compound & space group & case & method & remark & result & experimental value \\
\hline
ordered Ge$_{0.875}$Si$_{0.125}$ & Cm & - & GFN1-xTB (tight binding) & - & lowest optical phonon at the zone centre (negative if imaginary) 53.22 cm⁻¹ & - \\
TaVPt$_6$ & Cmmm & - & DFT-HSE06 & - & volume 15.1 Å³ per atom & - \\
Ba$_2$TiGeO$_6$ & Fm$\bar{3}$m & - & DFT-PBEsol & - & density 6.702 g/cm³; mean distance to the nearest neighbour 2.117 Å; lattice constant a 7.866 Å; mean distance from the Ba site to its 12 nearest neighbours 2.781 Å & - \\
Ta2IrAl3 & P63/mmc & - & WC & - & calculated band gap 0.00 eV & - \\
Ta$_2$Pt$_3$ & I4/mmm & - & DFT-HSE06 & - & bulk modulus 258 GPa & - \\
Pt$_7$In & Fm$\bar{3}$m & - & revTPSS & - & formation energy -0.20 eV per atom & - \\
Zr$_5$TaAu$_2$ & P$\bar{4}$m2 & - & DFT-HSE06 & - & lowest optical phonon at the zone centre (negative if imaginary) 90.43 cm⁻¹ & - \\
Ni$_2$In$_2$SnSb & P$\bar{4}$m2 & using the Au$_2$In$_2$SnSb cell parameters & DFT-r2SCAN & - & density of states within about 0.2 eV of the Fermi level 0.561 states/eV per atom; Drude plasma energy (mean over directions) 4.080 eV; Drude plasma energy (in the basal plane) 4.356 eV; Drude plasma energy (along c) 3.462 eV; resistivity times mean free path, ρλ (mean over directions) 17.92 10⁻¹⁶ Ω m²; resistivity times mean free path, ρλ (in the basal plane) 16.10 10⁻¹⁶ Ω m² & - \\
BaMgPF & P4/nmm & - & DFT-PBEsol & - & volume 21.5 Å³ per atom & - \\
Mg$_3$Y$_6$Cu$_2$Ni & Cmmm & (010) biaxial strain, ε = +0.5% & DFT-r2SCAN & - & volume 24.3 Å³ per atom & - \\
InBNP & R3m & at 5 GPa & DFT-HSE06 & - & volume 13.3 Å³ per atom & - \\
Al$_3$BN$_2$P$_2$ & P3m1 & - & DFT-r2SCAN & - & volume 13.1 Å³ per atom & - \\
Ga$_4$PAsSb$_2$ & Amm2 & - & DFT-HSE06 & - & volume 25.1 Å³ per atom & - \\
NaBeAs & P-6m2 & on the lattice of NaBeP & DFT-PBEsol & without LO-TO splitting & highest zone-center phonon frequency 682 cm⁻¹ & - \\
LiCd2GaS4 & I-42m & on the lattice of LiZn2GaS4 & SG4 & - & mean electronic relative permittivity 5.628; long-wavelength refractive index (mean over directions) 2.372; birefringence (extraordinary less ordinary index) 0.036 & - \\
HfPtGa & P$\bar{6}$m2 & - & SCAN+rVV10 & - & volume 16.4 Å³ per atom & - \\
Cu$_2$CrAlO$_4$ & C2/m & - & PET-OMat-S (machine-learned potential) & - & bulk modulus 161 GPa & - \\
ordered Mg$_{0.75}$Zn$_{0.25}$O & R$\bar{3}$m & - & DFT-r2SCAN & - & volume 9.4 Å³ per atom & - \\
magnesium boron nitride (Mg$_3$BN$_3$) & P6$_3$/mmc & -3% biaxial strain parallel to (0001), zero out-of-plane strain & DFT-PBEsol & - & energy relative to the unstrained cell 19.25 meV/atom; mean in-plane stress, positive in tension -8.753 GPa & - \\
Zn3Cd2In2S8 & F222 & - & HSEsol & - & lowest optical phonon at the zone centre (negative if imaginary) 42.62 cm⁻¹ & - \\
Cs$_2$Sn$_2$Br$_5$I & Amm2 & - & DFT (LDA) & - & highest zone-centre vibration of the computed cell 152.9 cm⁻¹ & - \\
Au$_2$AgZn & P4/mmm & at 16 GPa & PET-OMAD-S (machine-learned potential) & - & volume 14.6 Å³ per atom & - \\
Pd5InGe & P4/mmm & - & DFT-PBEsol & - & resistivity at 300 K 7.7 μΩ cm & - \\
ordered Ga$_{0.8}$Al$_{0.2}$P & R3m & - & PET-MAD-S 1.6+D3(BJ) (machine-learned potential) & - & lowest optical phonon at the zone centre (negative if imaginary) 56.42 cm⁻¹; mean lattice thermal conductivity at 300 K 56.20 W/(m K); lattice thermal conductivity across the c axis at 300 K 64.20 W/(m K); mean lattice thermal conductivity at 300 K with a single isotope of each element 58.77 W/(m K) & - \\
Cd$_2$Hg$_3$STe$_4$ & Cm & -1.6% [010] uniaxial strain & DFT (LDA) & - & energy relative to the unstrained cell 1.137 meV/atom; uniaxial stress, positive in tension -0.717 GPa & - \\
Ti$_6$O & P$\bar{3}$1m & - & PBEsol+DMFT & - & largest lasting moment of a d shell in the paramagnet 0.075 μB; largest instantaneous moment of a d shell 1.646 μB; mass enhancement of the quasiparticles 1.239 & - \\
sphalerite zinc selenide & - & - & rSCAN & - & volume 22.7 Å³ per atom & volume = 22.55 Å³/atom (diffraction) \\
YNi$_2$Zn & P6$_3$/mmc & - & SevenNet-0 (machine-learned potential) & - & volume 16.3 Å³ per atom & - \\
ScTiSnN & P-6m2 & - & DFT-PBEsol & - & lowest optical phonon at the zone centre (negative if imaginary) 67.22 cm⁻¹; resistivity from phonons at 300 K (in the basal plane) 16.72 μΩ cm; resistivity from phonons at 300 K (along c) 157.7 μΩ cm; electron-phonon coupling constant λ 0.400; electrons' mean free path at 300 K 6.191 nm & - \\
CdI2-type hafnium diselenide & - & - & optB86b-vdW & - & volume 24.9 Å³ per atom & - \\
CsAcSeTe & R3m & - & DFT-r2SCAN & - & formation energy -1.94 eV per atom & - \\
Ge5Si3 & Pm & +3.6% biaxial strain in the (001) plane, other dimensions held & Tersoff (force field) & without LO-TO splitting & highest zone-center phonon frequency 411 cm⁻¹ & - \\